Calculations on the barium palladium platinum oxide BaPdPt₂O₆ (Cmmm) with DFT-PBEsol yield a Debye temperature (elastic) of 333.2 K.
With DFT-PBEsol, we obtain for the lithium silver indium selenide LiAgIn₂Se₄ (I4̄) a Debye temperature (elastic) of 182.3 K.
With DFT-PBEsol, we obtain for GaAl₄BAs₆ (P3m1) a Debye temperature (elastic) of 380.2 K.
Calculations on In₄Ga₂P₃As₃ (P4̄m2) with DFT-PBEsol yield a Debye temperature (elastic) of 291.0 K.
Calculations on Li₅HCl₄ (I4/mmm) with DFT-PBEsol yield a Debye temperature (elastic) of 463.9 K.
With DFT-r2SCAN, we obtain for the Ti-Au-Al-In compound Ti₂Au₂AlIn (P4̄m2) a Debye temperature (elastic) of 305.3 K.
When SrRuO3 (orthorhombic distorted perovskite, Pnma) is measured, the Debye temperature is 368 K (ceramic, calorimetric, thermal relaxation calorimetry). Calculations on SRO (P2₁/m) with DFT-r2SCAN yield a Debye temperature (elastic) of 488.7 K.
Calculations on the W-Co compound WCo₂ (C2/m) with DFT-PBEsol yield a Debye temperature (elastic) of 450.3 K.
With DFT-r2SCAN, we obtain for BaHfAs₂O₈ (P3̄m1) a Debye temperature (elastic) of 364.9 K.
Calculations on the platinum lead germanide Pt₁₀PbGe (Pmmm) (in the unit cell of Pt₁₀SnPb) with DFT-r2SCAN yield a Debye temperature (elastic) of 179.4 K.
Calculations on cesium tetrafluoroantimonate(III) (C2) with DFT-r2SCAN yield a Debye temperature (elastic) of 137.5 K.
Calculations on the Zr-Ta-Ti-Sn compound ZrTa₂Ti₃Sn₃ (Amm2) (in the unit cell of Hf₂ZrTi₃Sn₃) with DFT-PBEsol yield a Debye temperature (elastic) of 225.8 K.
Calculations on In₃Ga₃P₂As₄ (P3m1) with DFT-r2SCAN yield a Debye temperature (elastic) of 308.3 K.
Calculations on Si3C2Sn (P3m1) with DFT-PBEsol yield a Debye temperature (elastic) of 541.3 K.
Calculations on the indium gallium aluminum nitride InGa₄AlN₆ (Pmm2) with PET-MAD-S 1.6 (machine-learned potential) yield a Debye temperature (elastic) of 600.9 K.
Experimentally, Sn (phase not stated) has a Debye temperature of 200 K (metallic tin). With DFT (LDA), we obtain for bct tin (I4/mmm) a Debye temperature (elastic) of 141.0 K.
Calculations on Ga₃Al₃P₂Sb₄ (Cm) with PET-OMAD-S (machine-learned potential) yield a Debye temperature (elastic) of 289.4 K.
With DFT-HSE06, we obtain for MgPt2 (Pnma) a Debye temperature (elastic) of 295.8 K.
With DFT-PBEsol, we obtain for SiSn (P3m1) a Debye temperature (elastic) of 318.9 K.
Calculations on La4In5Te13 (Pbam) with DFT-PBEsol yield a Debye temperature (elastic) of 177.2 K.
Calculations on Al2BP2As (I-4m2) with DFT-r2SCAN yield a Debye temperature (elastic) of 560.9 K.
Calculations on the zirconium palladium oxide ZrPd₂O₆ (P3̄1m) with vdW-DF yield a Debye temperature (elastic) of 527.2 K.
Calculations on the Ru-Ni compound RuNi₃ (Pm3̄m) (in the unit cell of RuPd₃) with WC yield a Debye temperature (elastic) of 304.1 K.
With PET-MAD-S 1.6 (machine-learned potential), we obtain for NbS (I41md) a Debye temperature (elastic) of 421.5 K.